First-principles data

LiVF6 (C2/m, #12) (-2.4% axial strain in the [001] direction) was studied in r2SCAN, where its static dielectric constant equals 7.4.

Within r2SCAN, LiTaO3 (P-1, #2) is found to have a static dielectric constant of 12.9. When LiTaO3 (LiNbO3 type, R3c) is measured, the static permittivity is 47 (single crystal, at 1 kHz).

Ba2GeO4 (Ama2) (on the lattice of Sr2GeO4) was studied in r2SCAN, where its static dielectric constant equals 10.6.

Within r²SCAN+D3(BJ)-ATM, Zn3SbI3 (Pm, #6) is found to have a static dielectric constant of 9.1.

Within PBEsol, MgTiIrGa (F-43m, #216) (remark: doubtful) is found to have a static dielectric constant of 37.2.

Within PBEsol, Al4Si3GeP4 (Cm) (remark: doubtful) is found to have a static dielectric constant of 12.1.

Sr3CaS4 (P4/mmm, #123) was studied in PBEsol, where its static dielectric constant equals 12.4.

Within PBEsol, TiSiO4 (P2/c, #13) is found to have a static dielectric constant of 33.4. In experiments on Ti0.5Si0.5O2 (alloy), the static permittivity is 23 (sol-gel film calcined at 600 C, 0.5 kHz to 13 MHz, approximate).

RbKBr2F2 (Cmcm, #63) was studied in r2SCAN, where its static dielectric constant equals 8.2.

Within r2SCAN, HfSn3O8 (P2, #3) is found to have a static dielectric constant of 13.6.

ZnGa2STe2Se (P1, #1) (biaxially strained by -0.8% in the (100) plane) was studied in r2SCAN, where its static dielectric constant equals 10.7.

SrAl2S4 (I422, #97) was studied in r²SCAN+D3(BJ)-ATM, where its static dielectric constant equals 8.6.

Within r2SCAN, AlIn3P4 (P-43m) is found to have a static dielectric constant of 11.7.

SrCaSe6 (P-4, #81) (at the lattice parameters of SrCaS6) was studied in PBEsol (remark: doubtful), where its static dielectric constant equals 25.8.

Within PBEsol, ScAsSe3 (P21/m, #11) (remark: doubtful) is found to have a static dielectric constant of 53.9.

CsYS2O8 (P-3m1, #164) (at the lattice parameters of CsScS2O8) was studied in r2SCAN, where its static dielectric constant equals 5.6.

RbMgAgTe2 (I-4m2, #119) (-1% axial strain in the [001] direction) was studied in r2SCAN, where its static dielectric constant equals 10.2.

B3Sb2P (Cmc21, #36) was studied in PBEsol (remark: doubtful), where its static dielectric constant equals 11.7.

Within PBEsol, BeMgZn2S4 (P-42m) (-1.5% biaxial strain in the (100) plane) is found to have a static dielectric constant of 8.2.

CsKSn2O3 (C2, #5) (at the lattice parameters of CsKPb2O3) was studied in r2SCAN, where its static dielectric constant equals 10.1.

Mg2CdZn2Te5 (I-4m2) was studied in r²SCAN+D4, where its static dielectric constant equals 9.1.

Within r2SCAN, RbLiTeO4 (I-4, #82) is found to have a static dielectric constant of 5.1.

Within r2SCAN, Zn3SSeTe (Cm, #8) (+1.12% [001]/[010] shear strain) is found to have a static dielectric constant of 9.8.

Ca3WO6 (P21/c, #14) was studied in PBEsol, where its static dielectric constant equals 26.7. Experiment gives Ca3WO6 (P21/c) a static permittivity of 15.3 (polycrystal, microwave dielectric measurement).

Within PBEsol, BaPb2F6 (Immm, #71) is found to have a static dielectric constant of 24.9.

Within PBEsol, MgCdSSe (P3m1, #156) (+3% (0001) biaxial strain, out-of-plane dimension fixed) (remark: doubtful) is found to have a static dielectric constant of 9.2.

AgMgAsS4 (I-4) was studied in r2SCAN, where its static dielectric constant equals 8.2.

33R-SiC (R3m, #160) (biaxially strained by +1% in the (11-20) plane) was studied in PBEsol, where its static dielectric constant equals 10.7. As measured, unstrained SiC (hexagonal, P63mc) has a static permittivity of 9.66.

MgZn4Se3Te2 (Cm, #8) (biaxially strained by -1% in the (001) plane) was studied in PBEsol (remark: doubtful), where its static dielectric constant equals 10.2.

MgHg2Be3S6 (Cm, #8) was studied in PBEsol, where its static dielectric constant equals 10.8.

Within PBEsol, GaAlSb2 (I-42d) (remark: doubtful) is found to have a static dielectric constant of 16.6.

Within PBEsol, YCuSnS3 (Ama2, #40) is found to have a static dielectric constant of 31.0.